Calculated properties

With r2SCAN, we obtain for PtSiSb (P21/c) a calculated minimum direct band gap of 0.50 eV. With HSE06, we obtain for Bi2O2(C4O4) (C2/m) a calculated minimum direct band gap of 3.42 eV. With HSE06+D3, we obtain for Mn3SeS2 (Imm2) a calculated minimum direct band gap of 3.40 eV and a calculated density of 3.85 g/cm³. Calculations on Ag2WS4 (I-42m) with HSE06 yield a calculated minimum direct band gap of 2.48 eV. With HSE06, we obtain for KMgH3 (Pm-3m) a calculated minimum direct band gap of 5.85 eV. With HSE06, we obtain for Li28Te17 (I-43m) a calculated minimum direct band gap of 1.63 eV, a calculated density of 3.64 g/cm³ and a decomposition energy (negative if stable) of 65 meV/atom. With r2SCAN+U, we obtain for CaTi2O4-type MgCr2O4 a calculated minimum direct band gap of 2.68 eV. Experiment gives MgCr2O4 (Fd-3m) an optical gap of 1.95 eV (nanostructure, diffuse reflectance). With HSE06, we obtain for VNICl3 (P-1) a calculated minimum direct band gap of 2.42 eV. With r2SCAN, we obtain for Sr3GeS4 (R3m) a calculated minimum direct band gap of 1.58 eV. With HSE06, we obtain for VO2F (Cc) a calculated minimum direct band gap of 3.53 eV. Calculations on Sr3GeSe3S (R3m) with HSE06 yield a calculated minimum direct band gap of 1.68 eV. Calculations on Ge2Sb2Te5 (P3m1) with HSE06 yield a calculated minimum direct band gap of 0.37 eV. Experimentally, Ge2Sb2Te5 (hexagonal, P-3m1) has an optical gap of 0.5 eV. With r2SCANh, we obtain for NaBiTi2O6 (R3) a calculated minimum direct band gap of 4.05 eV, a calculated E_g^SOC of 3.70 eV and a calculated density of 6.04 g/cm³. When Bi0.5Na0.5TiO3 (rhombohedral perovskite, R3c) is measured, the band gap is 3.3 eV. When Na0.5Bi0.5TiO3 (alloy, rhombohedral perovskite, R3c) is measured, the density is 6.01 g/cm³ (ceramic, X-ray density, powder XRD Rietveld). Calculations on Ag3GaBr2Cl4 (P31m) with HSE06 yield a calculated minimum direct band gap of 3.34 eV. Calculations on KP8 (P1) with HSE06 yield a calculated minimum direct band gap of 2.25 eV. With HSE06, we obtain for AgI (Cmcm) a calculated minimum direct band gap of 2.44 eV. When AgI (P63mc) is measured, the band gap is 2.8 eV. With HSE06, we obtain for Au3TaTe4 (P-43m) a calculated minimum direct band gap of 1.95 eV. With r2SCAN+rVV10, we obtain for KWO2N (Pmc21) a calculated minimum direct band gap of 1.70 eV. Calculations on LuPaO4 (R-3m) with HSE06 yield a calculated minimum direct band gap of 4.90 eV and a calculated E_g^SOC of 4.67 eV. Calculations on GeNCl (Pca21) with HSE06 yield a calculated minimum direct band gap of 4.58 eV. Calculations on MgH2 (Pbcn) with HSE06 yield a calculated minimum direct band gap of 5.33 eV. Calculations on CdSb2Se4 (R-3m) with HSE06 yield a calculated minimum direct band gap of 0.58 eV. With HSE06, we obtain for CuReO3F2 (P21/m) a calculated minimum direct band gap of 1.39 eV. With HSE06, we obtain for ordered SnSe0.5S0.5 (R3m) a calculated minimum direct band gap of 0.38 eV.